Within r²SCAN+rVV10, La6CoSn2 (space group P-62m, no. 189) is found to have a volume of 30.3 Å³ per atom.
Within HSE, Rb4CsH5 (space group R-3m, no. 166) is found to have a volume of 28.3 Å³ per atom.
Y2Ni4AlSi3 (space group P-4m2, no. 115) (+1.6% (001) biaxial strain) was studied in r²SCAN, where its volume equals 15.2 Å³ per atom.
Within HSE, HfAsO4F (space group C2/m) is found to have a volume of 12.8 Å³ per atom.
Within PET-OMat-S (machine-learned potential), CoS2O7 (space group P-1) is found to have a volume of 14.2 Å³ per atom.
Within vdW-DF2, V2S3Se (space group P3m1, no. 156) is found to have a volume of 20.2 Å³ per atom.
Ta3W13 (space group Amm2, no. 38) (pressure: 2.5 GPa) was studied in PET-OMAD-S (machine-learned potential), where its volume equals 15.9 Å³ per atom.
Within r²SCAN, cubic TaC (-1.2% (111) biaxial strain) is found to have a volume of 10.9 Å³ per atom. As measured, unstrained TaC (Fm-3m) has a volume of 11.04 Å³/atom (diffraction).
Within rev-vdW-DF2, NbTi2SSe5 (space group P3m1, no. 156) (+3% (0001) biaxial strain) is found to have a volume of 22.0 Å³ per atom.
HgSb2SeSCl2 (space group Cm) (+2% biaxial strain in the (100) plane) was studied in DFT-LDA (remark: doubtful: it relaxed to a cell whose proportions differ from the given one's by over 8%), where its volume equals 25.8 Å³ per atom.
Ba2InSbP (space group P2_1/m, no. 11) (pressure: 2 GPa) was studied in r²SCAN, where its volume equals 34.1 Å³ per atom.
IrPt5 (space group C2/m) (at 8 GPa) was studied in GGA-PBEsol, where its volume equals 14.5 Å³ per atom.